{"formula": "CuAlSiSe4", "sg": "Ama2", "xc": "DFT-PBEsol", "remark": "doubtful: it includes the strain energy of another functional's geometry", "formation enthalpy [eV atom⁻¹]": -0.38}
{"formula": "Co3NiSi4", "sg": "R3", "xc": "DFT-PBEsol", "formation enthalpy [eV atom⁻¹]": -0.69}
{"formula": "NbWReS6", "case": "2D form, ΔL/L0 = +1% along the in-plane direction orthogonal to a shortest lattice vector, other dimensions clamped", "xc": "HSE06@PBE", "remark": "doubtful: the step to a band edge, which was taken from another method's bands, may not hold here", "theoretical Eg [eV]": 1.81}
{"formula": "Hf3Nb3Al2C4", "sg": "P3m1", "case": "under 6 GPa", "xc": "SevenNet-0 (machine-learned potential)", "volume [Å3/atom]": 14.1}
{"formula": "cubic double perovskite Ba2CaOsO6", "case": "under biaxial strain of +0.75% in the (111) plane", "xc": "DFT-PBEsol", "lattice parameter along the a axis [Å]": 8.368, "D_calc [g/cm³]": 6.813, "average nearest-neighbor distance [Å]": 2.161, "perpendicular strain ε⊥ along the (111) normal [%]": -0.656, "experimental value": "unstrained Ba2CaOsO6 (B-site ordered cubic double perovskite, Fm-3m): a = 8.362 Å (powder, 280 K, Rietveld refinement)"}
{"formula": "InH2F", "sg": "P4/mmm", "case": "+0.75% [001] uniaxial strain", "xc": "PET-OMat-S (machine-learned potential)", "strain-induced change in total energy [meV/atom]": 0.590, "uniaxial stress (+ tensile, − compressive) [GPa]": 1.574}
{"formula": "Ge6Sn2Se7Te", "sg": "Pm", "xc": "MACE-MPA-0 (machine-learned potential)", "volume [Å3/atom]": 25.5}
{"formula": "ZrTa3Si4", "sg": "Pmm2", "case": "under 6 GPa", "xc": "DFT-PBEsol", "lattice parameter along the a axis [Å]": 3.579, "cell parameter along the b axis [Å]": 7.503, "c [Å]": 4.582, "D_calc [g/cm³]": 10.07, "average nearest-neighbor distance [Å]": 2.582, "minimum distance from Ta to its nearest neighbors [Å]": 2.563}
{"formula": "LaY3O6", "sg": "Cm", "case": "+0.8% [001] uniaxial strain", "xc": "DFT-PBEsol", "remark": "doubtful", "CBM effective mass [m₀]": 1.03}
{"formula": "Zr3Nb2O10", "sg": "C2/m", "case": "-2.4% [100] uniaxial strain", "xc": "DFT-PBEsol", "strain-induced change in total energy [meV/atom]": 3.217, "uniaxial stress (+ tensile, − compressive) [GPa]": -4.174}
{"formula": "Ta2VC3", "sg": "Immm", "xc": "DFT-PBE", "density of states within about 0.2 eV of the Fermi energy [states/eV per atom]": 0.444}
{"formula": "Mg4STe3", "sg": "P-4m2", "case": "+1.5% biaxial strain in the (001) plane, other dimensions held", "xc": "DFT-PBEsol", "strain-induced change in total energy [meV/atom]": 3.283, "mean in-plane stress σ∥ (positive = tensile) [GPa]": 1.270}
{"formula": "CuInSn", "sg": "P3m1", "xc": "DFT-r2SCAN", "volume [Å3/atom]": 21.2}
{"formula": "Nb5P6", "sg": "P63/mcm", "xc": "rVV10", "volume [Å3/atom]": 17.6}
{"formula": "Bi2Se", "sg": "P-3m1", "xc": "r²SCAN+D3(BJ)-ATM+SOC", "density of states within about 0.4 eV of the Fermi energy [states/eV per atom]": 0.342}
{"formula": "Zr2MoRu3Si3", "sg": "Amm2", "xc": "PET-OMat-S (machine-learned potential)", "lowest optical-branch frequency at the BZ center (negative for an imaginary mode) [cm^-1]": 106.7}
{"formula": "matlockite-type BaFCl", "sg": "P4/nmm", "case": "under biaxial strain of +1.6% in the (001) plane", "xc": "DFT-PBE", "remark": "without LO-TO splitting", "highest-frequency Γ mode without LO–TO splitting [cm^-1]": 264}
{"formula": "β-SrSi2", "sg": "I41/amd", "xc": "MACE-MPA-0 (machine-learned potential)", "volume [Å3/atom]": 22.7, "experimental value": "volume = 22.63 Å³/atom (diffraction)"}
{"formula": "GaBiO2Te", "sg": "I4mm", "xc": "MACE-MPA-0 (machine-learned potential)", "elastic modulus C11 [GPa]": 107.2, "elastic modulus C12 [GPa]": 76.15, "elastic modulus C13 [GPa]": 24.57, "elastic modulus C33 [GPa]": 49.03, "elastic modulus C44 [GPa]": -2.73}
{"formula": "BaPbSn2O6", "sg": "P4/mmm", "xc": "WC", "CBM effective mass [m₀]": 0.20}
{"formula": "LaSc2FeO6", "sg": "R3", "xc": "PET-OMat-S (machine-learned potential)", "remark": "without LO-TO splitting", "highest-frequency Γ mode without LO–TO splitting [cm^-1]": 638}
{"formula": "TaPtNi2Si4", "sg": "Pm", "xc": "DFT (LDA)", "density of states within about 0.2 eV of the Fermi energy [states/eV per atom]": 0.393}
{"formula": "B1 LaS", "xc": "DFT-r2SCAN", "density of states within about 0.2 eV of the Fermi energy [states/eV per atom]": 0.523, "average band velocity magnitude at EF [10⁵ m/s]": 7.574}
{"formula": "BiGeSbTe4", "sg": "I-4m2", "xc": "PET-OMat-S (machine-learned potential)", "formation enthalpy [eV atom⁻¹]": -0.03}